Computed values

We ran GW (G₀W₀@r2SCAN) on Bi₃InSe₆ [R3̄m, no. 166] (17% unlike-species pairs, R3̄m ordering) and found that its calculated band gap is 0.89 eV. In the lab, Bi1.5In0.5Se3 (alloy, R-3m) shows a band gap of 0.6 eV (film, optical).

When K₄Au₂PBi [Amm2, no. 38] is calculated with LMBJ (remark: doubtful), the hole conductivity effective mass (directional harmonic mean) is 2.000 m0.

When SrTeSe₂ [P4mm, no. 99] is calculated with BEEF-vdW, the formation energy from the elements is -0.97 eV/atom.

When Ge₃SbO₄F₃ [P1, no. 1] is calculated with G0W0+BSE, the binding energy of the lowest Q = 0 exciton is 1.124 eV, the energy of the lowest optically active exciton is 4.057 eV and the n_BSE(589 nm) is 1.927.

We ran DFT-r2SCAN on LuScSi₂ [Amm2, no. 38] and found that its mass density is 6.039 g/cc, its mean NN distance is 2.631 angstrom, its a-axis lattice constant is 3.704 angstrom, its b lattice parameter is 4.070 angstrom, its lattice constant c is 10.07 angstrom and its average nearest-neighbor distance at the 7-coordinate Sc site is 2.870 angstrom.

We ran vdW-DF2 on wurtz-stannite Cu₂ZnGeSe₄ ((100) in-plane biaxial strain of -1.6%) and found that its mean atomic volume is 24.5 Å3/atom. In experiments on unstrained Cu2ZnGeSe4 (I-42m), the volume is 21.73 Å³/atom (diffraction).

When TaW4Cr4 [I4/mmm] is calculated with DFT-r2SCAN, the mean atomic volume is 14.2 Å3/atom.

When Bi4SeSTe4 [Pm] is calculated with rev-vdW-DF2, the calculated band gap is 0.42 eV.

We ran DFT-HSE06 on B₆NSb₅ [Pmm2, no. 25] (remark: doubtful: the k-points may have missed a band edge, or a crossing of bands) and found that its calculated band gap is 0.15 eV.

When SrAg₂GeSi [I4mm, no. 107] is calculated with MS-PBEl, the density of states within about 0.2 eV of the Fermi energy is 0.298 states/eV per atom.

We ran r2SCAN+D3(BJ) on AuCl₃ [P2₁/c, no. 14] (at 2 GPa) and found that its maximum distance from Au to its first-shell neighbors is 2.346 angstrom and its relative volume change is -10.20 %.

We ran DFT-HSE06 on Sn₃SeTe₂ [P3̄m1, no. 164] (17% unlike-species pairs, P3m1 ordering) (remark: doubtful: it includes the strain energy of another functional's geometry) and found that its relative energy taking the P3̄m1 atomic ordering with 33% unlike-species pairs as zero is -0.199 meV/atom.

When PdCo₂Pt₅Ni₂ [P2/m, no. 10] ([100] axis strained uniaxially by +2%) is calculated with r2SCAN+rVV10, the magnetization M is 0.80 μB per atom.

We ran DFT-PBEsol on RuCoCuAl [P4mm, no. 99] ([001]–[110] shear strain: +6.75%) and found that its density of states within about 0.2 eV of the Fermi energy is 1.177 states/eV per atom, its Fermi velocity averaged over the Fermi surface is 2.545 10⁵ m/s, its spin polarization around the Fermi energy is -39.39 %, its maximum atom-resolved spin moment is 1.057 μB, its strain energy is 26.13 meV/atom and its tangential stress is 10.28 GPa.

We ran DFT-r2SCAN on Gd₂Pd₆In [P3̄m1, no. 164] ([0001] axis strained uniaxially by +1.5%) and found that its spin polarization around the Fermi energy is 4.21 %, its maximum atom-resolved spin moment is 7.091 μB, its strain energy is 0.999 meV/atom and its stress along the uniaxial loading direction (positive for tension) is 1.072 GPa.

We ran RS-DDH on ordered Mg₀.₂₅Hg₀.₂₅Zn₀.₅S₀.₇₅Se₀.₂₅ [Cm, no. 8] and found that its calculated minimum vertical band gap is 2.316 eV.